Formula; Space group; Theory; Remark; Result; experiment
LiIn2I3; Pnma; r2SCAN; -; calculated minimum direct band gap 2.52 eV; -
Cu₂Se₂SiTe₂Zn; C2, #5; HSE06; -; calculated minimum direct band gap 1.36 eV; -
rhombohedral Bi₂Te₃; -; r2SCAN+rVV10; -; calculated minimum direct band gap 0.70 eV; smallest direct gap = 0.18 eV
AlNO₂Zn₂; Pca2₁, #29; HSE06; -; calculated minimum direct band gap 3.06 eV; -
Hg2CdTe2Se; Cmc21; HSE06; -; "calculated minimum direct band gap 0.48 eV; bandgap calculated with spin–orbit coupling (SOC) 0.24 eV"; -
BaIn2Te4; Cccm; HSE06; -; calculated minimum direct band gap 1.84 eV; -
CdCu₂GeSeTe₃; Cm, #8; HSE06+D3; -; "calculated minimum direct band gap 0.88 eV; bandgap calculated with spin–orbit coupling (SOC) 0.62 eV; density 6.17 g/cm3; energy relative to competing phases 8 meV atom⁻¹"; -
La₃O₇W; P2₁/m, #11; r2SCAN+U; -; calculated minimum direct band gap 1.61 eV; -
ClFRb; P4/mmm, #123; HSE06; -; calculated minimum direct band gap 4.07 eV; -
AgAlCd₂Se₄; I4̄2m, #121; HSE06; -; calculated minimum direct band gap 1.85 eV; -
alpha-NiS; P63/mmc; HSE06; -; calculated minimum direct band gap 2.56 eV; -
BaGa₂Se₂Te₂; Cccm, #66; HSE06; -; "calculated minimum direct band gap 1.91 eV; bandgap calculated with spin–orbit coupling (SOC) 1.68 eV"; -
C₆F₂₆IrMoO₆Sb₄; P1, #1; HSE06; -; calculated minimum direct band gap 2.26 eV; -
Ba₃O₉Ti₂Zr; P6₃/mmc, #194; r2SCAN; -; calculated minimum direct band gap 2.68 eV; -
B₄MoY; Pbam, #55; HSE06; -; "calculated minimum direct band gap 0.64 eV; bandgap calculated with spin–orbit coupling (SOC) 0.52 eV"; band gap = 0.28 eV (resistivity vs temperature)
defect chalcopyrite CdGa₂Te₄; I4̄, #82; r2SCANh; -; "calculated minimum direct band gap 2.11 eV; bandgap calculated with spin–orbit coupling (SOC) 1.81 eV; density 5.53 g/cm3"; density = 5.771 g/cm³ (thiogallate type, X-ray density)
Si2ON2; Cmc21; HSE06; -; "calculated minimum direct band gap 6.58 eV; density 2.80 g/cm3; energy relative to competing phases -28 meV atom⁻¹"; density = 2.84 g/cm³ (sinoite, calculated density)
hexagonal diamond Si; -; HSE06; -; calculated minimum direct band gap 1.71 eV; Si (Fd-3m): smallest direct gap = 3.4 eV (298 K, at Γ)
Ga₂GeS; I4̄2d, #122; HSE06; -; "calculated minimum direct band gap 1.64 eV; bandgap calculated with spin–orbit coupling (SOC) 1.62 eV"; -
I₃LiMn; R3̄, #148; r2SCAN+U+rVV10; -; "calculated minimum direct band gap 3.39 eV; bandgap calculated with spin–orbit coupling (SOC) 2.98 eV"; -
Tl2SiSe3; P-1; HSE06; -; calculated minimum direct band gap 2.20 eV; -
Sc4Ti3SnO14; R-3m; HSE06; -; calculated minimum direct band gap 4.33 eV; -
ordered Sn₀.₁₂₅Ge₀.₈₇₅; P4̄3m, #215; HSE06; -; calculated minimum direct band gap 0.13 eV; Sn0.125Ge0.875 (alloy, Fd-3m): band gap = 0.46 eV (film, 295 K, photoluminescence peak)
O₅Pb₂W; C2/m, #12; HSE06; -; "calculated minimum direct band gap 4.41 eV; bandgap calculated with spin–orbit coupling (SOC) 4.06 eV; density 7.70 g/cm3; energy relative to competing phases -7 meV atom⁻¹"; "band gap = 3.9 eV (powder, UV/Vis reflectance absorption edge); O5Pb2W (C2/c): band gap = 3.4 eV (powder, UV/Vis reflectance edge)"
Nd2Mo4O15; P-1; HSE06; 4f levels left out; "calculated minimum direct band gap 4.01 eV; bandgap calculated with spin–orbit coupling (SOC) 3.97 eV"; -
Ba₄Ir₂O₉; P6̄2m, #189; r2SCAN; -; calculated minimum direct band gap 0.08 eV; -
GaSb; -; HSEsol; -; "calculated minimum direct band gap 0.89 eV; bandgap calculated with spin–orbit coupling (SOC) 0.65 eV; density 5.67 g/cm3; energy relative to competing phases -228 meV atom⁻¹"; band gap = 0.72 eV (cubic, 300 K), band gap = 0.67 eV (298 K), density = 5.61 g/cm³ (cubic)
ordered In₀.₇₅Ga₁.₂₅O₃; Ia3̄d, #230; HSE06; -; "calculated minimum direct band gap 3.39 eV; bandgap calculated with spin–orbit coupling (SOC) 3.39 eV"; -
BeN₄Si₂Zn; Pc, #7; HSE06; -; calculated minimum direct band gap 6.12 eV; -
AgPS₃; C2/m, #12; HSE06; -; calculated minimum direct band gap 2.63 eV; -
TlHg3Se2; C2/m; HSE06; -; "calculated minimum direct band gap 0.89 eV; bandgap calculated with spin–orbit coupling (SOC) 0.16 eV"; -
Co₂O₇P₂; P2₁/c, #14; HSE06; -; "calculated minimum direct band gap 4.98 eV; density 4.04 g/cm3; energy relative to competing phases 2 meV atom⁻¹"; -